GGA-PBEsol predicts that Cu3Au-type TiIr3 has a volume per atom of 14.1 A^3/atom. Experiment gives it a volume of 14.21 Å³/atom (diffraction).

PBE0 gives RbF (Cmcm) a computed E_gap of 8.78 eV. In experiments on RbF (Fm-3m), the band gap is 10.3 eV.

AM05 predicts that NaLaNiCuAs2 (P3m1, #156) (superlattice period 1 + 1) has a volume per atom of 20.0 A^3/atom.

SevenNet-0 (machine-learned potential) predicts that Zr6Ga2CN (C2/m) (1 + 1 superlattice) has a ΔEf of -0.85 eV/atom.

r²SCAN+D3(BJ) gives ordered Hf0.5Ti0.5Br1.5Cl1.5 (P-31m, #162) (superlattice period 2 + 2) a mass per unit volume of 4.296 g/cm³, a mean distance to the closest neighbouring atom of 2.528 Å, a unit cell dimension a of 6.499 Å, a cell parameter along the c axis of 12.10 Å, a mean interatomic distance between bromine and its 2 nearest neighbouring atoms of 2.628 Å and a mean interatomic distance between chlorine and its 2 nearest neighbouring atoms of 2.457 Å.

MS2 predicts that V2InC (P63/mmc, #194) has a density of states N(E) averaged over approximately EF ± 0.4 eV of 0.666 states/eV per atom.

HSE06 gives antiperovskite Ca3SnO (Pm-3m, #221) a ΔEf of -1.68 eV/atom.

OFR2 gives SbInO3 (R3c, #161) a ΔEf of -1.46 eV/atom.

RPA@r²SCAN gives Nb2GaC (R3m, #160) a ΔEf of -0.61 eV/atom.

LDA gives ScAgCuGa (F-43m, #216) a density of states N(E) averaged over approximately EF ± 0.4 eV of 0.359 states/eV per atom.

r²SCAN predicts that Sr3MgSe2S2 (P4mm, #99) (superlattice period 4 + 4) has a volume per atom of 27.1 A^3/atom.

LAK predicts that ordered Ba0.25Sr0.5Ca0.25Ir (Pm, #6) (superlattice period 1 + 1) has a density of states N(E) averaged over approximately EF ± 0.4 eV of 0.496 states/eV per atom.

r²SCAN gives MnAsTe2 (R-3m, #166) (superlattice period 2 + 2) a magnetic moment per atom of 1.00 μB/atom.

HSE06 gives ordered Mg0.75Zn0.25Se0.25S0.25Te0.5 (Pm, #6) (superlattice period 2 + 2) a mass per unit volume of 3.758 g/cm³, a mean distance to the closest neighbouring atom of 2.547 Å, a unit cell dimension a of 6.039 Å, a lattice parameter b of 4.273 Å, a cell parameter along the c axis of 17.28 Å and a β (conventional cell) of 90.00 deg.

WC gives Sc2Te3 (I41md) (remark: doubtful) a hole effective mass (harmonic mean over directions) of 1.464 m0.

MACE-MPA-0 (machine-learned potential) predicts that Hf2Ti2PdCu (Cmm2, #35) (superlattice period 2 + 2) has a bulk modulus B0 of 122 GPa.

GGA-PBEsol predicts that ordered CaCd0.5Zn0.5SeS (Pmm2, #25) (superlattice period 1 + 1) has an electron effective mass m* of 0.22 m0.

PET-OMat-S (machine-learned potential) gives Nb2Mo5W5 (P2/c) (2 + 2 superlattice) a volume per atom of 16.3 A^3/atom.

MACE-MPA-0 (machine-learned potential) predicts that ordered Ba0.5Sr0.5Mg2CuIn (P4mm, #99) (superlattice period 1 + 1) has a bulk modulus B0 of 33 GPa.

r²SCAN+D4 predicts that LiBSe2 (I-42d, #122) has a ΔEf of -0.68 eV/atom.

TM gives VCrPt2 (P4/mmm) (1 + 1 superlattice) a density of states N(E) averaged over approximately EF ± 0.4 eV of 0.907 states/eV per atom, a degree of spin polarisation around EF of 16.81 % and a max. atomic spin moment ms of 0.858 Bohr magnetons.

LDA gives TaFe2Ni2Zn (P-4m2, #115) (superlattice period 2 + 2) a density of states N(E) averaged over approximately EF ± 0.4 eV of 0.987 states/eV per atom, a degree of spin polarisation around EF of -6.96 % and a max. atomic spin moment ms of 0.478 Bohr magnetons.

PET-MAD-S 1.6 (machine-learned potential) predicts that CaCuAuSn2 (P2/c, #13) (superlattice period 2 + 2) has a bulk modulus B0 of 67 GPa.

PET-OMat-S (machine-learned potential) predicts that Cs2MoBr6 (P-3m1) has a volume per atom of 37.9 A^3/atom.

PET-MAD-S 1.6 (machine-learned potential) gives Ta3Ti3Ge2 (R-3, #148) (superlattice period 2 + 2) a volume per atom of 16.4 A^3/atom.

r²SCAN gives ordered HfTa0.5Nb0.5Si (Pma2, #28) (superlattice period 2 + 2) a volume per atom of 17.2 A^3/atom.

r²SCAN+rVV10 gives ordered Cr4In0.5Ga0.5 (P4/m, #83) (superlattice period 1 + 1) (remark: not the ground state; doubtful) a density of states N(E) averaged over approximately EF ± 0.4 eV of 0.683 states/eV per atom.

r²SCAN-L predicts that NaAgCdS2 (P3m1, #156) has a volume per atom of 21.8 A^3/atom.

LDA predicts that an isolated sheet of Ni2AsSe2 (two monolayers in the same orientation, selenium above arsenic) has a vacuum work function of 5.40 eV.

EAM (force field) gives Fe4PtNi (P6/mmm, #191) a volume per atom of 11.4 A^3/atom.

SevenNet-l3i5 (machine-learned potential) predicts that LiBaCaCuO4 (Pmmm, #47) (superlattice period 1 + 1) has a Debye temperature from elastic constants of 381.4 K.

LDA predicts that Ag4PtAu (P-3m1, #164) (superlattice period 2 + 2) has a density of states N(E) averaged over approximately EF ± 0.4 eV of 0.326 states/eV per atom.